Computed values

HSE gives orthorhombic BaInP(100) (space group Pnma) (t_film = 15.2 Å) a density of electronic states g(E) within roughly 0.2 eV on either side of the Fermi level of 0.310 states/eV per atom.
MS0 predicts that orthorhombic HfPdAu2(001) (space group Pmmn) (t_film = 10.0 Å) (remark: doubtful: it includes the strain energy of another functional's geometry) has a γ_surf of 1.49 J m⁻².
GGA-PBEsol gives substitutional Pd on the Co site in hexagonal Fe2Co (space group P-6m2) (substituted fraction x = 1/18) (remark: doubtful: the cells may be in different spin or electronic states, so their differences needn't come from the stated change) a substitutional energy of 0.54 eV.
GGA-PBEsol gives orthorhombic CaHOF(100) (space group Pmn21) (t_film = 5.3 Å) a VBM depth below vacuum of 5.09 eV.
HSE gives rhombohedral YTiO3 (space group R3c) a max. atomic spin moment ms of 0.736 μ_B and an excess enthalpy over a mechanical mixture of R-3c Ti2O3 and R-3c Y2O3 of -30.73 meV/atom. As measured, YTiO3 (Pnma) has an ordered moment of 0.753 μB (for Ti, the component along the 7.6 Å axis, at 2 K, by neutron diffraction, on a powder).
GGA-PBEsol gives orthorhombic HfMoN2(100) (space group Pnma) (t_film = 5.4 Å) a work function Φ of 4.57 eV.
r²SCAN predicts that a neutral Zr vacancy in ZrTaCo4 (space group F-43m) (24-atom cell) (remark: doubtful) has a total spin magnetic moment of the cell of 20.04 μ_B.
GGA-PBEsol gives monoclinic Sr2Pd4InGa (space group C2/c) a formation enthalpy of -0.65 eV/atom.
GGA-PBEsol predicts that HfCu2Al (space group P63/mmc) has a bulk elastic modulus of 147 GPa.
r²SCAN gives orthorhombic Mg6CuGa (space group Amm2) a unit cell dimension a of 4.760 Å, a lattice parameter b of 6.352 Å and a lattice constant c of 10.25 Å.
r²SCAN+rVV10 gives a neutral Nb vacancy (5-fold site) in Nb6Si5 (space group C2/c) (44-atom cell, Si-rich) a formation energy of 1.56 eV.
SevenNet-l3i5 (machine-learned potential) predicts that monoclinic Zr8Ir5RhCo2 (space group Cm) has a polycrystalline shear wave velocity of 1.542 km s⁻¹ and an elastic Debye temperature θD of 198.4 K.